DFT results

## changchengite (BiIrS)
PET-OMAD-S (machine-learned potential) results
mean atomic volume: 19.2 A^3/atom

## GaHf₂C (R-3m, no. 166)
PET-MAD-S 1.6 (machine-learned potential) results
mean atomic volume: 16.2 A^3/atom

## Rh₂YCeP₂ (Pc, no. 7)
DFT (PBEsol) results
mean atomic volume: 18.3 A^3/atom

## Al₅Ru₆P (Immm, no. 71)
SevenNet-l3i5 (machine-learned potential) results
mean atomic volume: 13.4 A^3/atom

## Co₃Ta (I4/mmm, no. 139)
DFT (PBEsol) results
mean atomic volume: 11.8 A^3/atom
measured: Co3Ta (Pm-3m): volume 12.36 Å³/atom (diffraction)

## Sn₃In₅AuCu₃ (Cm, no. 8)
r2SCAN meta-GGA results
mean atomic volume: 22.0 A^3/atom

## Pb2SnS2Te (P-3m1)
r2SCAN meta-GGA results
mean atomic volume: 28.4 A^3/atom

## GaAlSrS₄ (I222, no. 23)
HSE06 hybrid DFT results
mean atomic volume: 23.8 A^3/atom